As measured, YCrO4 (I41/amd) has a volume of 13.17 Å³/atom (diffraction). With rVV10, we obtain for zircon-type yttrium chromate(V) an average volume per atom of 13.5 Å3/atom.
Calculations on Tl2Hg3Se4 (C2/c) with r²SCANh yield a lattice constant a of 12.277 Å, a cell length b of 6.943 Å, a c-axis length of 13.687 Å and a β angle of 115.23 deg.